Computed values

According to HSE06+D3, FeN$_{3}$O$_{3}$Br in P6$_{3}$mc has a calculated direct band gap of 2.502 eV.
According to r2SCAN+SOC, BaAg$_{2}$Ga$_{3}$ in P6/mmm (remark: doubtful) has a DOS near E$_{F}$ (about ±0.2 eV) of 0.384 states/eV per atom.
According to HSE06, Ni$_{2}$Te in P6$_{3}$/mmc has a ΔH$_{f}$ of 0.0 eV per atom.
According to vdW-DF-cx, AsSe$_{2}$ in R-3m (remark: doubtful: it includes the strain energy of another functional's geometry) has a ΔH$_{f}$ of 0.0 eV per atom.
At the WC level, La$_{2}$MnAlO$_{6}$ in P4/mmm (remark: doubtful: it includes the strain energy of another functional's geometry) shows a ΔH$_{f}$ of -3.0 eV per atom.
At the r2SCAN level, ordered CuAl$_{0.5}$In$_{0.5}$O$_{2}$ in R-3m (fixed Cu$_{2}$InGaO$_{4}$ cell) (remark: doubtful) shows a hole conductivity effective mass (directional harmonic mean) of 3.656 m₀.
According to PET-OMAD-S (machine-learned potential), Ag$_{5}$Zn$_{4}$Al in P4/mmm has a mean atomic volume of 15 Å^3/atom.
At the r2SCAN-L level, Ta2WS4Te2 in P3m1 shows a calculated electronic band gap of 0.0 eV.
At the rSCAN level, t-LaVO$_{4}$ shows a mean atomic volume of 15 Å^3/atom. When LaVO4 (P21/c) is measured, the volume is 13.91 Å³/atom (diffraction).
At the r2SCAN level, Cd2InBiO6 in R3 shows a ΔH$_{f}$ of -1.3 eV per atom.
At the evGW0@r2SCAN level, 2H-YCuO2 in P63/mmc shows a calculated direct band gap of 3.907 eV.
At the SevenNet-l3i5 (machine-learned potential) level, Lu$_{2}$O in P-3m1 shows a lowest ω$_{opt}$(Γ) (< 0 if imaginary) of 62.37 cm⁻¹.
According to MACE-MPA-0 (machine-learned potential), CrPd$_{6}$Au$_{2}$ in C2/m has a mean atomic volume of 16 Å^3/atom.
At the HSE06 level, RbNa$_{2}$VO$_{4}$ in I-42m shows a calculated electronic band gap of 5.6 eV.
At the PBEsol+SOC level, Lu2Ni3MnGe4 in P-4m2 shows a DOS near E$_{F}$ (about ±0.2 eV) of 0.552 states/eV per atom, a largest local spin magnetic moment μ$_{spin}$ of 1.991 Bohr magnetons and a maximum absolute local orbital moment of 0.021 Bohr magnetons.
According to rev-vdW-DF2, WSe2 in P-6m2 (+1.8% shear strain between [11-20] and [1-100]) has a calculated electronic band gap of 1.0 eV. Measurements on unstrained WSe2 (P63/mmc) find a band gap of 1.2 eV (indirect).